Simulation summary

thortveitite-type In2Ge2O7, silicon replacing germanium (SiGe), 16.7% Si substitution | HSE06 | lattice constant a: 6.654 Å | lattice constant b: 8.813 Å | lattice constant c: 4.911 Å | mean distance from the doped site to its 4 nearest neighbours: 1.636 Å | change in volume per atom: -1.465 %
MgCdZnSe3 (magnesium cadmium zinc selenide) in P3m1, neutral selenium-site vacancy (VSe) (next to 3 Cd and 1 Zn), 48-site supercell, all Δμ = 0 relative to the elemental phases | PET-OMat-S+D3(BJ) (machine-learned potential) | defect formation energy: 2.46 eV
Bi4Ge3O12 in I-43d, Na substituting for Bi, 1 in 8 | HSE12s | theoretical widest gap near the Fermi level: 2.506 eV | theoretical gap between filled and empty levels: 2.428 eV; vs experiment: undoped Bi4Ge3O12 (eulytite, I-43d): band gap = 4.1 eV (298 K, approximate)
Eu2CN2Cl2 in C2/m | LDA+U | largest spin moment on one atom: 6.750 μB
intermetallic ScAu2Al in Fm-3m, (110) surface plane, film thickness 4.6 Å | HSE06 | theoretical band gap: 0.00 eV; vs experiment: bulk ScAu2Al (Fm-3m): band gap = 0 eV (a metal, no gap)
CoNi5 in P4/mmm, (110) surface, 3.5 Å film | HSE06 | theoretical band gap: 0.00 eV
intermetallic La5Ru2Sn in Fmmm, neutral ruthenium-on-lanthanum antisite defect (RuLa) (site 3 of 3), 32-site supercell, all Δμ = 0 relative to the elemental phases | r2SCAN (remark: doubtful: it includes the strain energy of another functional's geometry) | defect formation energy: 2.09 eV
Ge2O3, 2D slab | HSEsol | theoretical widest gap near the Fermi level: 4.933 eV | theoretical gap between filled and empty levels: 4.933 eV
LaRuIrAsP in C222_1 | OFR2 (remark: doubtful: it includes the strain energy of another functional's geometry) | energy of formation: -0.92 eV/atom
CsGeBrI2 in P1, neutral I-on-Ge antisite, 30-atom cell | HSE06 | theoretical widest gap near the Fermi level: 0.219 eV | theoretical gap between filled and empty levels: 0.000 eV
Ga3Al5P5As3 in Cm, Si substituting for Al (site 2 of 5), 10% Si | MS-B86bl (remark: doubtful) | net spin moment of the cell: 0.318 μB | largest spin moment on one atom: 0.025 μB
CrBr2 (chromium bromide) in P4_2/mnm, (001) surface plane, film thickness 5.6 Å | r2SCAN | theoretical band gap: 0.00 eV